Task: estimate the r²SCAN result for LaCN<sub>2</sub>F [P6<sub>3</sub>/mmc].
Answer: ρ<sub>calc</sub> 4.24 g/cc, signed distance to the hull of all other phases (positive above) 81 meV/atom and E<sub>coh</sub> 6.22 eV atom⁻¹

Task: estimate the r²SCAN result for Ni<sub>2</sub>TlS<sub>3</sub> [R-3m].
Answer: ρ<sub>calc</sub> 5.92 g/cc, signed distance to the hull of all other phases (positive above) -11 meV/atom and E<sub>coh</sub> 3.86 eV atom⁻¹

Q: What does r²SCAN give for Pd5AgP [P4/mmm]?
A: The theoretical electronic band gap is 0.00 eV.

Q: What does r²SCAN+rVV10 give for Cu<sub>2</sub>Ba<sub>3</sub>Si<sub>4</sub> [P-62m]?
A: The magnetic moment per atom is 0.00 μ_B/atom.

Q: What does HSE give for Ba<sub>2</sub>LiNaSb<sub>2</sub> [Pmma]?
A: The theoretical electronic band gap is 0.94 eV.

Task: estimate the GGA-PBEsol result for NaSn2As2 [R-3m].
Answer: phonon-limited resistivity along the most conductive direction at 300 K 76.08 micro-ohm cm, maximum-to-minimum directional resistivity ratio 2.50, ρ<sub>ph</sub>(77 K) from Ziman's resistivity formula 21.42 micro-ohm cm, temperature coefficient of the phonon-limited resistivity at 300 K 0.34 % per K, Drude scattering time τ at 300 K 6.2 fs and unscreened plasma energy ħω_p calculated with the PBEsol functional 2.89 eV

Q: What does r²SCAN give for Ir<sub>4</sub>Ni<sub>2</sub>Lu<sub>3</sub>B<sub>3</sub> [C2]?
A: The formation energy per atom is -0.74 eV atom⁻¹.

Task: estimate the r²SCAN result for Li<sub>2</sub>Sb [Fm-3m].
Answer: formation energy per atom -0.45 eV atom⁻¹

Task: estimate the PBEsol, at 300 K with vibrations result for Y<sub>2</sub>S<sub>3</sub> [R-3c].
Answer: finite-temperature volume V at 300 K (DFT-PBEsol, vibrations included) 24.79 Å^3/atom
Experimentally, Y2S3 (P21/m) has a volume of 23.57 Å³/atom (293 K, diffraction).

Q: What does r²SCAN, of the electrons alone, at long wavelengths give for HF [Cmc2<sub>1</sub>]?
A: The real part of the refractive index is 1.330 and the optical anisotropy Δn is 0.132.

Task: estimate the rev-vdW-DF2 result for rhombohedral SnTe.
Answer: magnetic moment per atom 0.00 μ_B/atom

Q: What does r²SCAN+rVV10 give for LiAs3O4Cl2 [P1]?
A: The formation energy per atom is -1.38 eV atom⁻¹.

Task: estimate the HSE06 with spin-orbit coupling result for ordered SnTe<sub>0.25</sub>Se<sub>0.75</sub> [Pm].
Answer: theoretical electronic band gap 0.70 eV

Task: estimate the an independent-particle absorption spectrum (r²SCAN+rVV10, shifted to HSE06's gap) result for CdCs<sub>2</sub>I<sub>2</sub>Cl<sub>2</sub> [I4/mmm] (gap: HSE06, wavelength: 589, thickness: 500).
Answer: theoretical absorption onset offset E<sub>onset</sub> − E<sub>g</sub> 0.27 eV, spread in the absorption edge across light polarizations 0.11 eV, α at λ = 589 nm 0.00 per μm, photovoltaic efficiency limit for an absorber thickness of 500 nm 0.9 %, 589 nm refractive index 1.90 and birefringence at 589 nm 0.102

Q: What does r²SCAN+rVV10, averaged at 300 K give for HfSnS3 [R-3]?
A: The average hole effective mass is 0.49 m_e.

Q: What does DD-RSH-CAM give for BeCaSiO<sub>4</sub> [I-4]?
A: The theoretical electronic band gap is 9.79 eV.

Task: estimate the r²SCAN result for α-GeTe [R3m].
Answer: electronic contribution to the dielectric constant 37.40
As measured, it has an electronic permittivity of 36 (295 K).

Task: estimate the r²SCAN result for Co<sub>2</sub>LiO<sub>4</sub> [P2/m] (remark: the magnetic order is undecided).
Answer: magnetic moment per atom 0.00 μ_B/atom

Q: What does r²SCAN give for BeOsGe [Fdd2]?
A: The formation energy per atom is -0.19 eV atom⁻¹.

Q: What does a calculation of effective masses (r²SCAN on HSE06's structure, without spin-orbit coupling) give for AlSi<sub>3</sub>As [Cc]?
A: The average hole effective mass is 0.33 m_e, the electron DOS mass is 0.63 m_e, the effective electron mass m<sub>n</sub>* in the direction of lowest mass is 0.23 m_e, the electron effective mass in the heaviest direction is 0.79 m_e, the energy separation to the next conduction band at the CBM is 0.86 eV and the density of states effective mass of holes m<sub>dh</sub> is 0.83 m_e.

Task: estimate the r²SCAN+rVV10 result for Pb2SnF6 [I4/mmm].
Answer: ρ<sub>calc</sub> 7.12 g/cc and E<sub>coh</sub> 4.15 eV atom⁻¹

Q: What does r²SCAN+rVV10 give for IrNaS<sub>2</sub> [R-3m]?
A: The V/N is 17.5 Å^3/atom.

Task: estimate the r²SCAN result for NaI<sub>3</sub>O<sub>8</sub> [P-42<sub>1</sub>m].
Answer: formation energy per atom -0.42 eV atom⁻¹

Q: What does r²SCAN give for HfPtO<sub>4</sub> [Cmmm]?
A: The magnetic moment per atom is 0.00 μ_B/atom.